Computed values

r2SCAN+D3(BJ) run on NbHfSe2Te2 (Cm, #8) finished: cell volume per atom = 26.1 Å³/atom
r2SCAN meta-GGA run on AlPtZr (P-62m, #189) finished: cell volume per atom = 17.7 Å³/atom
rev-vdW-DF2 run on VCu2S4 (P-42m, #111) finished: cell volume per atom = 20.3 Å³/atom
SevenNet-l3i5 (machine-learned potential) run on YLa4Se5 (I4/m, #87) finished: cell volume per atom = 27.6 Å³/atom
DFT (PBEsol) run on Cu5HfSc4 (P4/mmm, #123) finished: cell volume per atom = 16.5 Å³/atom
r2SCAN meta-GGA run on Co4HgCu3S8 (R-3m, #166) finished: cell volume per atom = 16.6 Å³/atom
SevenNet-l3i5 (machine-learned potential) run on In4Ni4Co4ZrHf3 (P-43m, #215) finished: cell volume per atom = 15.6 Å³/atom
PET-OMAD-S (machine-learned potential) run on Bi4S3Se3 (Pmc21) finished: cell volume per atom = 25.7 Å³/atom
MACE-MPA-0 (machine-learned potential) run on Pt5Co2Mn (Fmm2, #42) finished: cell volume per atom = 14.5 Å³/atom
PET-MAD-S 1.6+D3(BJ) (machine-learned potential) run on Zr2Sn2S7Se (Pm) finished: cell volume per atom = 23.4 Å³/atom
MACE-MPA-0 (machine-learned potential) run on GaAl5Sr (P4mm, #99) finished: cell volume per atom = 21.5 Å³/atom
r2SCAN meta-GGA run on RbKCs2As6 (Fmm2, #42) finished: cell volume per atom = 37.5 Å³/atom
HSE06 hybrid DFT run on Co2HfSi2 (Fmmm) finished: cell volume per atom = 13.0 Å³/atom
SevenNet-0 (machine-learned potential) run on Ni4TiZrHfAsP3 (Pm, #6) finished: cell volume per atom = 14.6 Å³/atom
MACE-MPA-0 (machine-learned potential) run on rubidium (Rb) (I4/mmm, #139) (remark: doubtful) finished: cell volume per atom = 88.4 Å³/atom [expt.: Rb (Im-3m): volume = 88.37 Å³/atom (77 K, diffraction)]
r2SCAN meta-GGA run on Ga2PtZr2 (P4/mbm, #127) finished: cell volume per atom = 17.8 Å³/atom
DFT (PBEsol) run on Zn6Zr3HfSc2 (I4mm, #107) finished: cell volume per atom = 17.7 Å³/atom
rVV10 run on plutonium triiodide (PuI3) (Cmcm, #63) finished: cell volume per atom = 37.7 Å³/atom
r2SCAN meta-GGA run on In4BiSb3 (I4mm) (remark: doubtful: it relaxed to a cell whose proportions differ from the given one's by over 8%) finished: cell volume per atom = 30.5 Å³/atom
optPBE-vdW run on Hf3S (I-4) finished: cell volume per atom = 19.1 Å³/atom
r2SCAN+rVV10 run on CoFeAu2F12 (P-1, #2) finished: cell volume per atom = 12.9 Å³/atom
r2SCAN meta-GGA run on Au2CuLa (Cmcm, #63) finished: cell volume per atom = 21.6 Å³/atom
DFT (PBEsol) run on lanthanum vanadate (LaVO4) (P4/nbm, #125) finished: cell volume per atom = 13.1 Å³/atom [expt.: LaVO4 (P21/c): volume = 13.91 Å³/atom (diffraction)]
r2SCAN meta-GGA run on SnAuAg4Sb2 (P-4m2, #115) finished: cell volume per atom = 20.7 Å³/atom
DFT (PBEsol) run on Al3Zr2Sc (Imma, #74) finished: cell volume per atom = 18.8 Å³/atom
r2SCAN meta-GGA run on CrVGe2O8 (Imm2, #44) finished: cell volume per atom = 9.5 Å³/atom
EAM (force field) run on Al2Cu8Pt3Co (Pm, #6) finished: cell volume per atom = 13.1 Å³/atom
HSE06 hybrid DFT run on In4Bi5AgAu6 (Fmmm, #69) finished: cell volume per atom = 23.4 Å³/atom
DFT (PBEsol) run on AlGa3BAs5 (Cm, #8) finished: cell volume per atom = 20.6 Å³/atom
DFT-LDA run on Hg2Zn2MgSe2Te3 (P1, #1) finished: cell volume per atom = 27.9 Å³/atom
GAM run on Al4CuAu3La2 (P-4m2, #115) finished: cell volume per atom = 20.6 Å³/atom
HSE06 hybrid DFT run on Ag4Zn4Al3GaTe12 (P1) finished: cell volume per atom = 30.3 Å³/atom